DFT results

Task: estimate the DFT-r2SCAN result for monoclinic Tl$_2$U$_2$O$_7$ (space group C2/m, No. 12).
Answer: E$_{form}$ -2.64 eV/atom

Q: What does DFT-r2SCAN give for hexagonal Mg$_5$Ag$_3$Sb (space group P6$_3$/mcm, No. 193)?
A: The E$_{form}$ is -0.08 eV/atom.

Q: What does DFT-r2SCAN give for cubic BeSe (space group Fm$\bar{3}$m, No. 225)?
A: The E$_{form}$ is -0.33 eV/atom.

Task: estimate the r2SCAN+rVV10 result for hexagonal ZnIn$_2$Ga$_2$O$_7$ (space group P6$_3$/mmc, No. 194).
Answer: E$_{form}$ -1.82 eV/atom

Q: What does DFT-r2SCAN give for famatinite Cu$_3$SbS$_4$?
A: The E$_{form}$ is -0.31 eV/atom.
As measured, it has a formation enthalpy of -248 kJ/mol (powder, 298 K, EMF).

Q: What does r2SCAN+rVV10 give for trigonal Y$_3$C$_2$ (space group P$\bar{3}$m1, No. 164)?
A: The E$_{form}$ is -0.43 eV/atom.

Q: What does DFT-r2SCAN give for rhombohedral NaLi$_3$O (space group R3m, No. 160)?
A: The E$_{form}$ is -1.02 eV/atom.

Task: estimate the r2SCAN+D4 result for Lu2(CN2)Cl4 (space group C2/m).
Answer: E$_{form}$ -1.84 eV/atom

Task: estimate the r2SCAN+rVV10 result for defect chalcopyrite HgIn$_2$Se$_4$.
Answer: E$_{form}$ -0.58 eV/atom

Q: What does DFT-r2SCAN give for LiMoRh6 (space group P-6m2)?
A: The E$_{form}$ is -0.17 eV/atom.

Q: What does r2SCAN+rVV10 give for hexagonal LuHg$_2$ (space group P6/mmm, No. 191)?
A: The E$_{form}$ is -0.41 eV/atom.

Q: What does DFT-HSE06 give for PbFCl-type BaIF?
A: The E$_{form}$ is -3.08 eV/atom.

Q: What does r2SCAN+rVV10 give for rhombohedral Tl$_2$(C$_3$H$_6$)(B$_{12}$H$_{12}$) (space group R3, No. 146)?
A: The E$_{form}$ is -0.17 eV/atom.

Task: estimate the DFT-PBE result for rhombohedral PbBi$_2$O$_4$ (space group R$\bar{3}$m, No. 166).
Answer: E$_{form}$ -1.08 eV/atom

Task: estimate the r2SCAN+rVV10 result for rhombohedral CsVF$_6$ (space group R$\bar{3}$m, No. 166).
Answer: E$_{form}$ -3.14 eV/atom

Task: estimate the r2SCAN+rVV10 result for trigonal CsScSn$_2$O$_6$ (space group P$\bar{3}$1m, No. 162).
Answer: E$_{form}$ -2.35 eV/atom